S5 Sb1 Sr2 Zn1 (space group Cmc2₁) / r2SCAN meta-GGA / strontium 4d density of states at the Fermi energy per eV per strontium atom: 0.083 / zinc 3d density of states at the Fermi energy per eV per zinc atom: 0.011 / antimony 5s density of states at the Fermi energy per eV per antimony atom: 0.73 / antimony 5p density of states at the Fermi energy per eV per antimony atom: 0.049 / sulfur 3p density of states at the Fermi energy per eV per sulfur atom: 0.43
C1 Lu2 Te1 (space group P6₃/mmc) / r2SCAN meta-GGA / E_f: -1.1 eV atom⁻¹
double perovskite Sr₂CaTeO₆ / HSE06 hybrid DFT / theoretical Eg^dir: 5.48 eV / bandgap calculated with spin–orbit coupling (SOC): 5.39 eV / theoretical lowest direct bandgap including spin-orbit interaction: 5.48 eV; vs measured: band gap = 3.75 eV (monoclinic double perovskite, ceramic, UV-vis diffuse reflectance)
Co(VO)₂(PO₄)₂·4H₂O (space group P-1) / r2SCAN+U / E_f: -1.8 eV atom⁻¹
12H-Na₂Ba₆Ru₂V₂O₁₇ / r2SCAN meta-GGA / mean Ru spin magnetic moment including the spin polarization it induces: 2.81 μ_B
Te6 Ti2 V1 (space group C2/m) / r2SCAN+rVV10 / volume per atom: 27 A^3/atom
Mg1 S4 Yb2 (space group Fd-3m) / r2SCAN meta-GGA / Bader partial charge averaged over Yb sites: 1.88 e / Bader partial charge averaged over Mg sites: 1.69 e / Bader partial charge averaged over S sites: -1.36 e
Cu5 Sc4 Sr1 (space group P4/mmm) / r2SCAN meta-GGA / shear modulus μ: 35.5 GPa / Young modulus: 92.4 GPa / Poisson's ratio: 0.30 / crystal density: 5.28 g/cm^3 / bulk modulus B: 77.1 GPa / elastic anisotropy index Aᵁ: 0.13
La3YAu2 (space group Pmc21) / r2SCAN meta-GGA / E_f: -0.6 eV atom⁻¹
Ti3Te2Se2 (space group C2/m) / r2SCAN meta-GGA / minimum titanium–selenium bond distance d_min: 2.53 Å / minimum titanium–tellurium bond distance d_min: 2.82 Å
Al1 Co1 Dy3 S7 (space group P6₃) / r2SCAN meta-GGA / energy offset ΔE to the next same-spin valence band: 0.01 eV
F4 Li1 O2 Re1 (space group P-42₁m) / HSE06 hybrid DFT / theoretical Eg^dir: 5.01 eV / bandgap calculated with spin–orbit coupling (SOC): 4.88 eV / theoretical lowest direct bandgap including spin-orbit interaction: 4.89 eV